Calculated properties

monoclinic InCdSbTe in Cc; r2SCAN+rVV10; volume: 35 Å³ per atom
trigonal Mn2TlCl6 in P-31m, (10-11) surface; r2SCAN+U+rVV10 (remark: perhaps lowered by a distortion); surface energy: 0.4 J/m²
rhombohedral Mo6Nb in R-3m, (10-11) surface; DFT-r2SCAN; surface energy: 3.2 J/m²
CsErCdTe3 in Cmcm, temperature: 600; Boltzmann equation in r2SCAN+rVV10; mean width of the phonons, as a share of their frequency, at 600 K by the Boltzmann equation in r2SCAN: 5.01 %
tetragonal TaTi4C4 in I4/m; isotropic Eliashberg theory in r2SCAN; superconducting temperature by isotropic Eliashberg theory: 1.5 K
tetragonal GaCuGeS4 in I-4; DFT-HSE06; calculated band gap: 2.8 eV
monoclinic lanthanum zinc titanate in P21/c, (10-1) surface; DFT-PBEsol; surface energy: 1.1 J/m²
Sn2SiTe6 in C2/c; r2SCAN+rVV10; lattice thermal conductivity in its best direction at 300 K by the Boltzmann equation in r2SCAN: 0.68 W/(m K)
hexagonal AlNi2Ca in P63/mmc; r2SCAN, quasi-harmonic to first order; mean linear thermal expansion at 300 K by r2SCAN: 11.82 10⁻⁶/K; mean Grüneisen parameter at 300 K by r2SCAN: 1.06; thermal pressure coefficient at 300 K by r2SCAN: 2.28 MPa/K; thermal expansion along a at 300 K by r2SCAN: 8.2 10⁻⁶/K; thermal expansion along b at 300 K by r2SCAN: 8.2 10⁻⁶/K; thermal expansion along c at 300 K by r2SCAN: 19.0 10⁻⁶/K
Cd2Mn3O8 in C2/m, temperature: 300; Boltzmann equation in r2SCAN+U (remark: without scattering by spins); mean lattice thermal conductivity at 300 K by the Boltzmann equation in r2SCAN+U: 10.24 W/(m K); lattice thermal conductivity in r2SCAN+U at 300 K in the worst direction: 8.42 W/(m K); ratio of the best direction's lattice thermal conductivity to the worst's at 300 K by the Boltzmann equation in r2SCAN+U: 1.46
orthorhombic Ti2Cd3O7 in Cmc21; DFT-HSE06; magnetic moment: 0.0 μB per atom
orthorhombic SnAg2SrSe4 in I222; r2SCAN+rVV10; magnetic moment: 0.0 μB per atom
tetragonal In2Zn5S8 in I-4m2; phonons at Γ and the response to a field (r2SCAN); static permittivity, as AMSET was given it: 9.4; polar phonon's effective energy: 33 meV
orthorhombic CoFeSi in Pnma; DFT-r2SCAN; density: 7.17 g/cm³; energy above competing phases: 128 meV/atom; cohesive energy: 4.95 eV/atom; states at Fermi level: 0.64 per eV per atom
stannite-type SnHgCu2Te4; DFT-r2SCAN; volume: 30 Å³ per atom
orthorhombic barium metaniobate in C2221; DFT-r2SCAN; lattice thermal conductivity in its best direction at 300 K by the Boltzmann equation in r2SCAN: 2.25 W/(m K)
orthorhombic Zn4Sn2O10 in Imm2; DFT-r2SCAN; density: 4.34 g/cm³; energy above competing phases: 312 meV/atom; cohesive energy: 3.76 eV/atom
monoclinic CuTi2O10P2 in P21/c; DFT-HSE06 (remark: with a line 87% as strong at 1058 cm⁻¹); strongest infrared line in HSE06: 712 cm⁻¹
CuMn2Te4 in Fd-3m; DFT-r2SCAN; shear modulus: 19 GPa; Young's modulus: 50 GPa
Ga4SnSe7 in Pc; Boltzmann equation in r2SCAN+rVV10; share of the lattice thermal conductivity that is tunnelling between modes at 300 K by the Boltzmann equation in r2SCAN: 21.56 %; ratio of the best direction's lattice thermal conductivity to the worst's at 300 K by the Boltzmann equation in r2SCAN: 1.92; lattice thermal conductivity in its worst direction at 300 K by the Boltzmann equation in r2SCAN: 0.47 W/(m K); mean width of the phonons, as a share of their frequency, at 300 K by the Boltzmann equation in r2SCAN: 3.32 %; mean lattice thermal conductivity at 300 K by the Boltzmann equation in r2SCAN: 0.66 W/(m K); mean lattice thermal conductivity in r2SCAN with dispersion forces at 300 K in grains of 20 nm: 0.405 W/(m K)
monoclinic Mg2Si5N8 in Cc, temperature: 600; DFT-HSE06; lattice thermal conductivity along c at 600 K by the Boltzmann equation in HSE06: 6.58 W/(m K)
rhombohedral Sb2Te3 in R-3m; r2SCAN+rVV10; bulk modulus: 31 GPa; vs lab value: bulk modulus = 36.1 GPa (alpha, rhombohedral, powder, equation of state from earlier experiments)
tetragonal PdHf2Sb3 in P-4m2; DFT-r2SCAN; volume: 22 Å³ per atom
SrHfN2 in P4/nmm; PBEsol, with HSE06's band energies; weighted electron mobility, the mobility times the density-of-states mass to the power 3/2: 77 cm²/(V s); electron mobility along c, where the crystal is tetragonal, trigonal or hexagonal: 0.0 cm²/(V s)